Computed values

When the (111) face of nickel boride (NiB) (space group #63) is calculated with RPBE, the adsorption energy of atomic nitrogen at the GGA-RPBE level is -0.28 eV.
We ran r2SCAN+rVV10 on the (211) face of erbium copper antimonide (Er3Cu3Sb4) (space group #220) (remark: may be polar) and found that its surface formation energy is 1.31 J/m2.
When gamma-Mg2GeO4 is calculated with r2SCAN+U+rVV10, the volume per atom is 9.9 A^3/atom. Measurements on it find a volume of 10.01 Å³/atom (diffraction).
We ran DFT (r2SCAN) on yttrium gallium germanide (Y2GaGe) (space group #11) and found that its mass density is 5.72 g/cc, its energy relative to competing phases is 0 meV/atom, its cohesive energy of the solid is 4.65 eV atom⁻¹ and its DOS at EF is 0.54 per eV per atom.
We ran DFT (r2SCAN) on the (11-20) surface of VMnCo4Si2 (space group R-3m) (slab: large) and found that its r²SCAN adsorption energy of Cl is -1.98 eV, its E_ads of OH (r2SCAN) is -1.15 eV and its r2SCAN adsorption energy of Cl relative to that of OH is -0.825 eV.
When ilmenite-type NaBiO3 is calculated with hybrid DFT (HSE06), the theoretical minimum vertical gap between the valence and conduction bands is 2.78 eV and the theoretical band gap with SOC is 2.71 eV. Measurements on it find a band gap of 2.62 eV.
When LiAlGeSe4 (space group #82) is calculated with r2SCAN+rVV10, the total magnetic moment per atom is 0.00 μB per atom.
We ran DFT (r2SCAN) on yttrium ruthenium tungsten oxide (Y16RuW7O48) (space group #1) and found that its volume per atom is 13.0 A^3/atom.
We ran DFT (PBEsol) on Nb5Si3B (space group #193) and found that its bulk modulus is 216 GPa.
We ran DFT (r2SCAN) on LaBi3Ti3O12 (space group Pc) and found that its r2SCAN electronic dielectric constant is 6.06.
When Mg15Hf48GeN16 (space group #42) is calculated with DFT (PBEsol), the shear modulus is 74 GPa and the Young's modulus (Y) is 186 GPa.
We ran DFT (r2SCAN) on CuGePSe (space group #160) and found that its volume per atom is 20.3 A^3/atom.
We ran hybrid DFT (HSE06) on GeSiTe3 (space group P21/c) and found that its theoretical energy gap is 1.68 eV.
We ran PBE0 on magnesium cadmium selenide (Mg2CdSe3) (space group #9) and found that its theoretical energy gap is 3.47 eV.
When Hg2InBi5 (space group Cm) is calculated with r2SCAN+rVV10, the volume per atom is 29.7 A^3/atom.
We ran DFT (r2SCAN) on chromium hafnium zirconium oxide (CrHf14ZrO32) (space group #1) and found that its shear modulus is 101 GPa and its Young's modulus (Y) is 260 GPa.
When erbium copper phosphide (Er4Cu5P7) (space group #121) is calculated with DFT (r2SCAN), the mass density is 7.64 g/cc, the energy relative to competing phases is 80 meV/atom and the DOS at EF is 0.14 per eV per atom.
We ran hybrid DFT (HSE06) on PbLaO2Cl (space group #107) and found that its theoretical minimum vertical gap between the valence and conduction bands is 4.43 eV.
We ran the study of doping limits (r2SCAN, against HSE06's band edges) on calcium indium oxide (CaIn2O4) (space group #227) and found that its EC − EF at the n-type doping limit is -0.39 eV and its p-type dopability limit above the valence band edge is 1.97 eV.
We ran DFT (r2SCAN) on a neutral N vacancy in YTa2N4 (space group Cmcm) (N-rich) and found that its defect formation enthalpy ΔHf is 3.28 eV.
When intermetallic Sc4CuGa3 (space group #166) is calculated with DFT (r2SCAN), the mass density is 5.14 g/cc, the energy relative to competing phases is 48 meV/atom, the cohesive energy of the solid is 4.13 eV atom⁻¹ and the DOS at EF is 0.68 per eV per atom.
When the (100) surface of FeNi5Al2 (space group Cmmm) is calculated with DFT (r2SCAN), the surface formation energy is 2.42 J/m2.
We ran DFT (r2SCAN) on Cu2ZnGeSe2S2 (space group #31) and found that its bulk modulus is 74 GPa.
When TiIn (space group P4/mmm) is calculated with r2SCAN+rVV10, the largest site-resolved magnetic moment is 0.73 μB, the saturation magnetization is 0.00 T, the abs(P(EF)) is 0.00 % and the energetic preference for ferromagnetism over the lowest-lying alternative ordering is -10 meV per magnetic atom.